Computed values

| Compound | Space group | Case | Theory | Remark | Result | measured |
|---|---|---|---|---|---|---|
| BiSbSTe2 | - | 2D form | HSEsol | doubtful | E_vac − E_VBM 5.19 eV | - |
| ordered Ge1.5Si1.5N4 | C2 | In_Si center (site 1 of 2), 1 in every 6 substituted | PBEsol | doubtful | ΔE_sub 4.25 eV | - |
| Pt2Mo-type VNi2 | Immm | (100) surface, 3.7 Å film | rev-vdW-DF2 | - | work function 4.75 eV | - |
| AgCuAu2Sn2 | Immm | (100) facet, 4.1 Å thick film | PW91 | - | D(E) averaged from about 0.2 eV below to about 0.2 eV above E_F 0.344 states/eV per atom | - |
| orthorhombic ZnGeN2 | Pna21 | (010) surface, 13.0 Å film | HSE06@PBE | - | calculated band-gap energy 2.83 eV | bulk ZnGeN2 (orthorhombic, Pna21): band gap = 3.3 eV |
| SnO2 (tin dioxide) | P63mc | 2D form, 5L | HSE06@PBE | doubtful | electron affinity 6.19 eV | SnO2 (P42/mnm): electron affinity = 4.8 eV |
| beta-magnesium chloride | - | 2D form, 4L | PBE+D3(BJ) | - | electron affinity 2.33 eV | - |
| CrMo3C2N2 | P-3m1 | - | PBEsol | doubtful | ΔE_f -0.42 eV per atom | - |
| NaMgAs | P4/nmm | neutral As_i center, biaxially strained by -2.4% in the (001) plane, supercell of 24 atoms, pure-element chemical potentials | PET-OMat-S (machine-learned potential) | - | formation energy 1.93 eV | - |
| Zr2SnPtS8 | C2/m | - | PBE+D3(BJ) | - | average layer spacing d_avg 5.650 angstrom | - |
| ordered PbSe0.5S0.5 | P4/mmm | - | PBE | - | calculated band-gap energy 0.37 eV | PbSe0.5S0.5 (alloy, Fm-3m): band gap = 0.33 eV (300 K) |
| Ti2Ni2GeSi | Pmn21 | - | PBEsol | - | D(E) averaged from about 0.4 eV below to about 0.4 eV above E_F 0.537 states/eV per atom | - |
| 4Hc-tantalum diselenide | P63mc | 2D form, 1 monolayer | LDA | - | work function 5.63 eV | TaSe2 (P63/mmc): work function = 5.5 eV (film, 4 layers, in-situ ultraviolet photoemission) |
| ordered GaAs0.5Sb0.5 | R3m | Te_Sb center (site 2 of 2), 1 in every 8 substituted | r²SCAN+SOC | doubtful: it includes the strain energy of another functional's geometry | ΔE_sub 0.40 eV | - |
| PbTiO3 | Pm | Bi substituting for Pb, 1 in 6 | PBE | doubtful | total spin magnetic moment of the cell 0.335 μ_B; max. atomic spin moment m_s 0.065 μ_B | - |
| Hf4AgCu | C2/m | - | PBEsol | - | ΔE_f -0.14 eV per atom | - |